| crystal | symmetry | case | functional | remark | result | lab value |
|---|---|---|---|---|---|---|
| SiGe | P63/mmc | - | PBEsol+SOC | doubtful: it includes the strain energy of another functional's geometry | energy relative to the Cm phase 243.2 meV per atom | - |
| ordered In$_{0.8}$Ga$_{0.2}$P | Cm, No. 8 | +1.5% biaxial strain in the (010) plane | LDA | - | computed bandgap energy 0.49 eV | unstrained In0.8Ga0.2P (alloy, F-43m): band gap 1.54 eV (single crystal, 300 K, direct, absorption) |
| KNbO3 | Amm2 | - | GW (G0W0 from PBE) | - | computed lowest direct band-gap energy E$_{dir}$ 4.499 eV | - |
| Zn4SnSiO8 | C2/m | on the lattice of Cd4SnSiO8 | PBEsol | - | average electron effective mass 0.18 m₀ | - |
| FeCo$_2$Ni | P4/mmm, No. 123 | +1% uniaxial strain along [100] | LDA | - | net magnetic moment μ 1.47 μB per atom | - |
| B27 titanium monosilicide | - | -3.6% uniaxial strain along [100], other dimensions held | PET-OMat-S (machine-learned potential) | - | strain-induced change in total energy 13.57 meV per atom; uniaxial stress (tension positive) -8.303 GPa | - |
| HgGa2S4 | Ama2 | - | PBEsol | - | average electron effective mass 0.21 m₀ | - |
| AgSn | Pm-3m, No. 221 | - | vdW-DF-C09 | - | average volume per atom 21.6 Å³ per atom | - |
| NaBr$_2$F | P4/mmm, No. 123 | - | PBE | - | computed lowest direct band-gap energy E$_{dir}$ 0.748 eV | - |
| Ru$_2$CuAl | Pmn2$_1$, No. 31 | +1.5% biaxial strain in the (001) plane | PBEsol | - | average volume per atom 13.2 Å³ per atom | - |
| AlB$_4$N$_4$P | Cm, No. 8 | - | HSE06@PBE | - | computed lowest direct band-gap energy E$_{dir}$ 2.253 eV | - |
| GeSb$_2$Se$_2$Te$_2$ | - | nanosheet | PBEsol | - | formation energy per atom -0.16 eV atom⁻¹ | - |
| copper scandium oxide | Fm-3m, No. 225 | at 8 GPa | PBE+D3(BJ) | - | average volume per atom 9.2 Å³ per atom | CuScO2 (P63/mmc) at ambient pressure: volume 12.79 Å³/atom (300 K, diffraction) |
| TaVN2 | P-6m2 | - | r²SCAN | - | average volume per atom 9.8 Å³ per atom | - |
| CaCu5-type SrCu$_5$ | P6/mmm, No. 191 | - | r²SCAN | - | DOS near E$_F$ (about ±0.2 eV) 0.461 states/eV per atom | - |
| carborundum | P3m1, No. 156 | +2% uniaxial strain along [0001] | PBEsol | - | computed lowest direct band-gap energy E$_{dir}$ 2.731 eV | unstrained SiC (3C, F-43m): smallest direct gap 6.0 eV (298 K) |